With r2SCAN, we obtain for Ti<sub>4</sub>SiC<sub>3</sub> MAX phase a bulk modulus of 206 GPa.
With HSE06 with spin-orbit coupling where it matters, over all directions, we obtain for barium pyroarsenate (P-1) an electron effective mass of 0.49 m_e.
Calculations on C40 molybdenum disilicide with r2SCAN yield a volume of 13 Å³/atom. As measured, MoSi2 (I4/mmm) has a volume of 13.42 Å³/atom (diffraction).
Calculations on ScSe3 (P-31m) with rev-vdW-DF2 yield a density of 3.55 g/cm³, an energy above competing phases of 224 meV/atom and a states at Fermi level of 0.04 per eV per atom.
Calculations on the BiCuO<sub>2</sub>(010) surface (P2/c) with r2SCAN+U+rVV10 yield a surface energy of 0.2 J/m2.
With r2SCAN, we obtain for Ba<sub>3</sub>Sr<sub>2</sub>Sc<sub>4</sub>NbO<sub>13</sub> (P4/mmm) a density of 5.29 g/cm³, an energy above competing phases of 47 meV/atom, a cohesive energy of 6.38 eV/atom and a states at Fermi level of 0.06 per eV per atom.
With r2SCANh, we obtain for Mg2Ni2Ta2O9 (P-3c1) a magnetic moment of 0.0 μB/atom.
Calculations on the (0001) surface of Mg6Zn7InTe7Se7 (R3) with r2SCAN (remark: may be polar) yield a surface energy of 0.5 J/m2.
With r2SCAN, we obtain for the (101) surface of RbCuTe (Cmcm) a surface energy of 0.2 J/m2.
Calculations on the CaY<sub>3</sub>CuAu<sub>3</sub>GaSi<sub>3</sub>(0001) surface (P6<sub>3</sub>/mmc) with r2SCAN yield a surface energy of 1.4 J/m2.
With HSE06, we obtain for copper strontium tin selenide (Ama2) a calculated least direct gap of 1.46 eV and a calculated band gap with spin-orbit coupling of 1.39 eV.
Calculations on Li13Ag3Co16C64O64 (R3m) with r2SCAN yield a magnetic moment of 0.0 μB/atom.
Calculations on PdHf<sub>3</sub>V<sub>8</sub>O<sub>24</sub> (P-1) with HSE06 yield a largest atomic moment of 0.71 μB, a magnetisation of 0.00 T and a lead of parallel spins over the best other order of -3.2 meV per magnetic atom.
With r2SCAN, we obtain for C15 ScNi<sub>2</sub> a shear modulus of 68 GPa and a Young's modulus of 178 GPa.
Calculations on YMgO (Cmce) with r2SCAN yield a density of 3.41 g/cm³, an energy above competing phases of 66 meV/atom, a cohesive energy of 5.02 eV/atom and a states at Fermi level of 0.17 per eV per atom.
With r2SCAN, we obtain for LiMg<sub>2</sub>Zn<sub>3</sub>Be<sub>3</sub>ScSe<sub>10</sub> (Pm) a shear modulus of 29 GPa and a Young's modulus of 74 GPa.
With r2SCAN, we obtain for FeTaO4 (P-421m) a formation energy of -2.5 eV/atom.
With G0W0@r2SCAN (with r2SCAN's spin-orbit coupling added), we obtain for Ca<sub>6</sub>Bi<sub>2</sub>S<sub>9</sub> (Cmcm) a calculated least direct gap by G0W0 with spin-orbit coupling of 2.81 eV and a calculated excess of the least direct gap over the band gap by G0W0 with spin-orbit coupling of 0.30 eV.
Calculations on La<sub>32</sub>RuBi<sub>15</sub>Sb<sub>15</sub>Te (Pm-3m) with r2SCAN+rVV10 yield a magnetic moment of 0.0 μB/atom.
With PBEsol, we obtain for the Hf<sub>2</sub>Sb(112) surface (P4/nmm) a work function of 3.9 eV.
Calculations on monocalcium aluminate (P2<sub>1</sub>/c) with HSE06 yield a calculated band gap of 6.3 eV.
With r2SCAN, we obtain for ordered Cs<sub>0.5</sub>Rb<sub>0.5</sub>Hf<sub>2</sub>Zr<sub>2</sub>N<sub>5</sub> (Pm) a volume of 14 Å³/atom.
Calculations on the SrNi<sub>2</sub>(0001) surface (P-3m1) (slab: large) with RPBE yield an adsorption energy of H by RPBE of -0.52 eV, an adsorption energy of CO by RPBE of -0.44 eV and an adsorption energy of H less that of CO by RPBE of -0.09 eV.
With r2SCAN+rVV10, we obtain for the (100) surface of MgZn4Te5 (I-4) a surface energy of 0.5 J/m2.
Calculations on Na<sub>2</sub>ThMoO<sub>6</sub> (Pna2<sub>1</sub>) with HSE06 yield a calculated least direct gap of 4.43 eV.
Calculations on the lithium iron(III) oxide(101) surface (Pnma) with r2SCAN yield an ionization potential of 5.0 eV.
With r2SCAN, we obtain for Sr<sub>2</sub>AlSi<sub>2</sub>O<sub>6</sub>N (P-42<sub>1</sub>m) a formation energy of -3.0 eV/atom.
Calculations on α-V2O5 (Pmmn) with G0W0@r2SCAN yield a calculated least direct gap by G0W0 with spin-orbit coupling of 3.70 eV and a calculated excess of the least direct gap over the band gap by G0W0 with spin-orbit coupling of 0.32 eV.
Calculations on Ga at the Ge position in germanium(IV) sulfide (Ibam) with the study of a defect (r2SCAN+rVV10, against HSE06's band edges, with one trapped carrier's self-interaction removed) yield a defect's formation energy in mid-gap, under the growth that favours it of 0.89 eV.
Calculations on Ta<sub>2</sub>ReAl<sub>3</sub> (P6<sub>3</sub>/mmc) with r2SCAN yield a root-mean-square Fermi velocity of 3.63 10⁵ m/s, a plasma frequency along a of 2.70 eV, a plasma frequency along b of 2.70 eV and a plasma frequency along c of 2.45 eV.
With r2SCAN, we obtain for the (010) surface of Hg2GeO4 (Fddd) (on: cation) (remark: with the NH3 split) an adsorption energy of NH3 on a metal or metalloid ion of -1.28 eV.
Calculations on LiBaAl<sub>3</sub>N<sub>4</sub> (I4<sub>1</sub>/a) with r2SCAN yield a shear modulus of 98 GPa and a Young's modulus of 237 GPa.